First-principles data

At the r2SCAN+D3(BJ) level, Sn3PtS6Se2 (space group Cm) (at 2 GPa) shows a calculated minimum direct band gap of 1.004 eV.
At the revTPSS level, Al1 In3 N4 (space group #6) shows a calculated minimum direct band gap of 0.250 eV.
At the HSE03 level, tetragonal tungsten(VI) oxide (space group #129) shows a calculated minimum direct band gap of 1.418 eV. In the lab, WO3 (P21/c) shows a smallest direct gap of 3.5 eV (direct optical gap, photoelectrochemical).
At the GW (G0W0@PBEsol) level, Ge1 Si1 (space group #156) (-1.5% uniaxial strain along [1-100]) shows a calculated minimum direct band gap of 1.130 eV.
At the GGA-PBEsol level, a 2D form of Ge1 S1 Se1 (on the lattice of SnSSe) shows a calculated minimum direct band gap of 0.724 eV.
At the HSE06@PBE level, Ba4 Hf1 O8 Sn1 (space group #12) shows a calculated minimum direct band gap of 5.280 eV.
At the HSE06@PBE level, aluminium arsenate (AlAsO₄) (space group #82) (-1% uniaxial strain along [001]) shows a calculated minimum direct band gap of 6.397 eV.
According to HSE06, Sb2Se2Te (space group R-3m) (+1% biaxial strain in the (0001) plane) has a calculated minimum direct band gap of 0.395 eV.
At the HSE06@PBE level, elpasolite cesium silver antimony chloride (-1% biaxial strain in the (110) plane) shows a calculated minimum direct band gap of 3.284 eV.
At the HSE06@PBE level, low cristobalite (silicon dioxide) (-1% uniaxial strain along [001]) shows a calculated minimum direct band gap of 7.423 eV. In the lab, unstrained SiO2 (P42/mnm) shows an optical gap of 8.75 eV (single crystal, 290 K, optical absorption threshold).
At the GGA-PBEsol level, GeSi5N8 (space group I-4) shows a calculated minimum direct band gap of 3.623 eV.
According to HSE06, Hg1 Mg1 Te4 Zn2 (space group #115) (-2.25% uniaxial strain along [100], other dimensions held) has a calculated minimum direct band gap of 1.453 eV.